KBiW2O8 (#82), using the AgBiW2O8 cell parameters / TASK / computed smallest direct gap: 4.477 eV
VAu3 (#139) / r²SCAN+rVV10 (remark: not the ground state) / density of states within about 0.2 eV of the Fermi level: 0.726 states/eV per atom / mean Fermi velocity: 3.313 10⁵ m/s / spin polarisation near the Fermi level: 42.70 % / largest spin moment on one atom: 2.414 μB
KNaTe (#189) / SevenNet-l3i5 (machine-learned potential) / volume: 34.8 Å³ per atom [measured: KNaTe (Pnma): volume = 33.78 Å³/atom (diffraction)]
Y6Hg2AlIn3 (#107) / PET-MAD-S 1.6 (machine-learned potential) / formation energy: -0.59 eV per atom
RbLiPtF6 (#149) / r²SCAN / static dielectric constant: 4.6
HfMnAu4 (#123) / HSE06 / net magnetic moment: 0.73 μB per atom
TiMnRhSn (#216), using the TiMnCoSn cell parameters / r²SCAN / mean distance to the nearest neighbour: 2.608 Å / mean distance from the Rh site to its 8 nearest neighbours: 2.608 Å
BaSrCa2O2Te2 (#156), biaxial ε∥ = +3.6%, (0001) plane / r²SCAN / lattice constant a: 4.599 Å / lattice constant c: 13.36 Å / density: 4.018 g/cm³ / mean distance to the nearest neighbour: 2.494 Å / shortest distance from Te to its first shell of neighbours: 3.011 Å / longest distance from Te to its first shell of neighbours: 3.012 Å
Sc4Se3STe2 (#5), biaxial ε∥ = -1%, (010) plane / HSE03+SOC / volume: 26.2 Å³ per atom
CsRbHgGeSe4 (#82) / r²SCAN (remark: doubtful: the cell and its end members may not have kept one structure) / energy of mixing from Rb2HgGeSe4 and Cs2HgGeSe4 in the I-4 structure: 11.67 meV/atom
N2O (#62), pressure: 4 GPa / HSE06+D3 / longest distance from O to its first shell of neighbours: 1.185 Å / change in volume: -22.98 %
ScAgS2 (P-3m1) / PET-OMAD-S (machine-learned potential) / elastic constant C44: 20.35 GPa / Poisson's ratio (Hill average): 0.342 / longitudinal speed of sound in a polycrystal: 4.976 km/s / transverse speed of sound in a polycrystal: 2.439 km/s / elastic Debye temperature: 309.1 K
Hf6CdAg5 (#35) / PBEsol / density of states within about 0.4 eV of the Fermi level: 0.484 states/eV per atom
Zr6CuSn (#200) / PET-OMat-S (machine-learned potential) / formation energy: -0.19 eV per atom
BaCdOS (P63mc) / PBEsol+U / bulk modulus: 57 GPa
Ta2Fe3Ni (#166) / HSE06 (remark: doubtful) / volume: 14.1 Å³ per atom